* LaTh2Ir3Cd3 (Amm2): PET-OMat-S (machine-learned potential) E_form -0.60 eV/atom
* ordered In0.75Ga0.25N (P-43m, No. 215): SevenNet-l3i5+D3(BJ) (machine-learned potential) bulk modulus B0 142 GPa
* ordered IrIn1.25Ga0.75 (P-43m, No. 215), Sn substituting for Ga, 1 out of 6: PET-OMat-S (machine-learned potential) substitution energy -0.04 eV
* SnPtSSe3 (Pm), sheet, 4 layers: r2SCAN+rVV10 (remark: doubtful) E_vac − E_CBM 4.65 eV
* MgSnSb2 (magnesium tin antimonide) (R3m, No. 160): r2SCAN unit-cell parameter a 4.638 Å, c lattice constant 22.42 Å
* r-BN, 2D sheet, 2-layer: PBEsol (remark: doubtful) E_vac − E_CBM 1.43 eV; vs expt.: BN (cubic, F-43m): electron affinity = -0.3 eV
* Co-Cu-Al compound CoCuAl (P3m1, No. 156): PBE unit-cell parameter a 2.664 Å, c lattice constant 6.093 Å, ρ 6.628 g cm⁻³, ⟨dNN⟩ 2.498 Å, minimum distance between any two atoms 2.463 Å
* W3MoSi8 (Cmmm), Al substituting for Si (next to 1 Mo, 5 Si and 4 W), 1 in 24: r2SCAN substitution energy 0.01 eV
* ordered Ge1.5Sn1.5N4 (Pm, No. 6): PBE calculated energy band gap 0.76 eV
* α-quartz SiO2 (P3221), Ge substituting for Si, 1 in 9: PBEsol substitution energy 3.72 eV
* ordered Ba2.5Ca0.5NSb (I4/mmm, No. 139): PBE (remark: doubtful: the cell and its end members may not have kept one structure) ΔE_mix vs. Pm-3m Ca3NSb and Pm-3m Ba3NSb 27.21 meV atom⁻¹
* ordered Mg0.125Zn0.875O (P3m1, No. 156), F substituting for O (site 7 of 8), 1 out of 24: SevenNet-l3i5 (machine-learned potential) substitution energy -0.17 eV
* alpha′-Ag3In (Pm-3m), (111) surface, 9.6 Å film: LDA surface energy σ 1.07 J m-2
* ordered Hf2ZrAl0.25Ga0.75 (Fmm2, No. 42): PET-OMat-S (machine-learned potential) E_form -0.15 eV/atom
* B4 N3 P1 (R-3m, No. 166): GLLB-SC effective mass of electrons 0.80 mₑ
* B1 P1 S4 (I222, No. 23), Ge substituting for P, +2.4% equibiaxial strain parallel to (001), Ge doping level 25%: rev-vdW-DF2 (remark: doubtful) c lattice constant 8.487 Å
* As1 Br2 K1 Sn2(11-20) surface (P-6m2, No. 187), d_slab = 8.3 Å: HSE06 calculated Eg^dir 1.029 eV
* ordered Hf0.5Ti0.5O2 (P21212, No. 18), neutral Ti vacancy defect, 24 atoms per supercell: HSE06 calculated maximum gap around the Fermi energy 1.953 eV, calculated energy separation between the highest filled and lowest empty states 0.472 eV, net magnetic moment of the simulation cell (spin only) 4 Bohr magnetons, highest spin magnetic moment among all atomic sites 0.705 Bohr magnetons; vs expt.: Hf0.5Ti0.5O2 (orthorhombic, Pbcn): optical gap = 3.42 eV (film, annealed, indirect allowed transition, XPS Hf:Ti 0.38:0.62, optical absorption)
* La2YLuO6 (lanthanum yttrium lutetium oxide) (P3m1, No. 156), (11-20) face, d_slab = 7.6 Å: WC calculated Eg^dir 3.198 eV
* 1T-Li2MnO2(0001) surface, d_slab = 15.7 Å: PBEsol+U magnetic moment per atom 1.00 μ_B/atom
* ordered SrZr0.5Ti0.5O3(100) surface (I4/m, No. 87), d_slab = 8.4 Å: PBE E_vac − E_CBM 2.75 eV
* Ba2TiO4 (I4/mmm), (001) surface, 6.7 Å film: HSE06 E_vac − E_CBM 1.01 eV
* ordered CsCl0.75Br0.25 (Pmmm, No. 47), Te substituting for Br, 1 out of 4: LDA (remark: doubtful) highest spin magnetic moment among all atomic sites 0.395 Bohr magnetons
* Sc2AlN3 (scandium aluminum nitride) (I4/mmm, No. 139), neutral Al antisite on the Sc site, 30-atom cell, chemical potentials of the pure elements: LDA (remark: doubtful: it includes the strain energy of another functional's geometry) E_form 2.15 eV
* CdCl2-type MnCl2, 2D sheet, 2-layer: rev-vdW-DF2 (remark: not the ground state) cleavage energy Ecl 0.21 J m-2
* α-GeSe (Pnma), sheet, 1 layer: LDA E_vac − E_CBM 3.69 eV; vs expt.: GeSe (Pnma): electron affinity = 4.27 eV (ionisation energy less the band gap)
* ordered Ga0.5Al0.5As0.5P0.5 (Cm, No. 8): PBEsol E_form -0.43 eV/atom
* TaW2N3 (tantalum tungsten nitride) (P31c, No. 159): PBEsol electronic DOS in a window of about ±0.4 eV centered on the Fermi energy 0.451 states/eV per atom
* rutile GeO2 (P42/mnm, No. 136), neutral O vacancy defect, 48 atoms per supercell: PBEsol mean outward NN displacement Δr around the defect -0.009 Å, max. displacement of host atoms 0.164 Å
* Al1 As1 In2 P2(010) surface (Cm, No. 8), d_slab = 10.3 Å: SCAN E_vac − E_VBM 5.46 eV
* HgZn2O3 (mercury zinc oxide) (Cm, No. 8): PBEsol V/N 13.4 Å3/atom
* IrCuAl4 (I422), Zn substituting for Al, 1 in 16: PBEsol electronic DOS in a window of about ±0.4 eV centered on the Fermi energy 0.406 states/eV per atom